Computed values

According to PET-MAD-S 1.6 (machine-learned potential), MgGa2GeN4 (Pmm2) (+2% biaxial strain in the (001) plane, other dimensions held) (remark: without LO-TO splitting) has an ω_max(Γ) of 741 1/cm. According to DFT (PBE), As1 In2 Sb1 (P-4m2, no. 115) (remark: without LO-TO splitting) has an ω_max(Γ) of 186 1/cm. At the DFT (PBEsol) level, La5Pb3Br (P63/mcm) (on the lattice of La5Pb3Cl) (remark: without LO-TO splitting) shows an ω_max(Γ) of 176 1/cm. According to PET-OMat-S (machine-learned potential), C1 N4 Sn2 (Pm, no. 6) (remark: without LO-TO splitting) has an ω_max(Γ) of 1264 1/cm. According to MACE-MPA-0 (machine-learned potential), Nb2C (niobium hemicarbide) (P-3m1, no. 164) (under biaxial strain of -0.5% in the (0001) plane) (remark: without LO-TO splitting) has an ω_max(Γ) of 557 1/cm. At the DFT (PBEsol) level, Ga1 In3 (Cmmm, no. 65) (at a pressure of 4 GPa) (remark: without LO-TO splitting) shows an ω_max(Γ) of 146 1/cm. According to DFT-LDA, Al1 C1 Hf3 (Pm-3m, no. 221) (remark: without LO-TO splitting) has an ω_max(Γ) of 653 1/cm. According to MACE-MPA-0 (machine-learned potential), HfCrC (Pnma) (remark: without LO-TO splitting) has an ω_max(Γ) of 482 1/cm. At the SevenNet-l3i5 (machine-learned potential) level, paraelectric lithium metaniobate (remark: without LO-TO splitting) shows an ω_max(Γ) of 834 1/cm. In the lab, LiNbO3 (R-3) shows a highest zone-centre phonon of 738 cm⁻¹ (powder, Raman scattering). According to DFT (PBEsol), CaB6 (calcium boride) (Pm-3m, no. 221) (remark: without LO-TO splitting) has an ω_max(Γ) of 1302 1/cm. Experiment gives CaB6 (Pm-3m) a highest zone-centre phonon of 1291 cm⁻¹ (13 K, Raman scattering). According to DFT (PBE), B2 ScRu (Pm-3m) (+1.5% biaxial strain in the (001) plane, other dimensions held) (remark: without LO-TO splitting) has an ω_max(Γ) of 198 1/cm. According to SevenNet-l3i5+D3(BJ) (machine-learned potential), Hf2 O6 Pb1 Sr1 (Fm-3m, no. 225) (remark: without LO-TO splitting) has an ω_max(Γ) of 841 1/cm.